Simulation summary

## Cd4ZnSeTe4 [I-4m2]
HSE results
theoretical band gap: 1.47 eV

## wurtzite ZnS [P63mc]
DD-r²SCANH results
theoretical band gap: 3.91 eV
experimental value: band gap = 3.91 eV (2H, 2 K, gap at Gamma)

## thortveitite-type scandium pyrogermanate [C2/m], -3% equibiaxial strain in (100)
DD-RSH-CAM results
theoretical band gap: 8.00 eV

## Zr6Al2GaC3 [C2/m], -3% equibiaxial strain in (001)
HSE results
theoretical band gap: 0.00 eV

## Zr3GeO8 [I-42m]
r²SCAN+D3(BJ)-ATM results
theoretical band gap: 4.60 eV

## ZrNbIn [I4mm]
HSE03 results
theoretical band gap: 0.00 eV

## wurtzite BP [P63mc], +3% uniaxial strain along [11-20], other dimensions held
WC results
theoretical band gap: 0.61 eV
experimental value: unstrained BP (zinc blende, F-43m): band gap = 2.0 eV

## Y6WO12 [R-3], -2.4% uniaxial strain along [0001]
rMGGAC results
theoretical band gap: 3.76 eV

## ZrHf2Se4Te2 [P3m1]
HSE06+D3(BJ) results
theoretical band gap: 0.00 eV

## HfFe5 [F-43m], pressure: 2.5 GPa
LDA results
theoretical band gap: 0.00 eV

## Pd4Mg3In5 [P-43m]
LDA results
theoretical band gap: 0.00 eV

## BaCaS2O8 [R-3]
r²SCAN+D4 results
theoretical band gap: 7.01 eV

## CaLaZnTaO6 [Cm]
HSE results
theoretical band gap: 5.53 eV

## Se2S [C2], -0.5% equibiaxial strain in (010)
DD-r²SCANH results
theoretical band gap: 2.63 eV

## Ge5Si [P3m1], -0.8% uniaxial strain parallel to [0001]
r²SCAN0 results
remark: doubtful: the run may have ended in a false, metastable or unconverged electronic or spin state
theoretical band gap: 1.68 eV

## tetragonal yttrium oxyfluoride
WC results
theoretical band gap: 4.92 eV
experimental value: YOF (R-3m): band gap = 7.2 eV (powder)

## Rb2KTlCl4 [P2/m]
HSE results
theoretical band gap: 5.09 eV

## hafnium oxide [Pmn2_1], applied [100]–[010] shear of +3.38%
evGW0@PBEsol results
theoretical band gap: 5.80 eV
experimental value: unstrained HfO2 (monoclinic, P21/c): band gap = 5.7 eV

## Cd2LaZn3 [P6/mmm], in the Mg2LaZn3 lattice
MS2 results
theoretical band gap: 0.00 eV

## Sr2Cu2SiGe [P-6m2]
HISS results
theoretical band gap: 0.00 eV

## Mg2SiTeSe3 [Cm]
HSEsol+SOC results
theoretical band gap: 3.14 eV

## germanium disulfide [P3_121], +1.5% equibiaxial strain in (0001)
HSE results
theoretical band gap: 3.01 eV
experimental value: unstrained GeS2 (amorphous, glass): optical gap = 3.2 eV (approximate)

## Sc3Pt2Al [Immm]
GGA-PBEsol results
theoretical band gap: 0.00 eV

## Sn4S3Se3Te2 [P3m1]
HSE results
theoretical band gap: 0.00 eV

## MgZnO2 [P4/nmm], -1.5% uniaxial strain parallel to [100]
HSE results
theoretical band gap: 3.81 eV
experimental value: Mg0.5Zn0.5O (alloy): band gap = 4.5 eV (film)

## Hf3TiC4 [Pmmm]
HSE results
theoretical band gap: 0.00 eV

## Sr2ZnAsBi [P2_1/m]
M06-SX results
theoretical band gap: 0.67 eV

## silver carbonate [P2_1/m], applied [001]–[010] shear of +0.75%
HISS results
theoretical band gap: 2.89 eV
experimental value: unstrained Ag2CO3 (monoclinic, P21/m): band gap = 2.5 eV

## TiAg [Pmma], +1.2% biaxial strain in the (010) plane
HSE03 results
theoretical band gap: 0.00 eV

## Ca4SSe3 [Pmmm]
TASK results
theoretical band gap: 3.45 eV

## Cu3AsTe2Se2 [C2], +3% uniaxial strain along [001], other dimensions held
r²SCAN+SOC results
theoretical band gap: 0.00 eV

## CaMgIn [P4/nmm], pressure: 2 GPa
r²SCAN+SOC results
theoretical band gap: 0.00 eV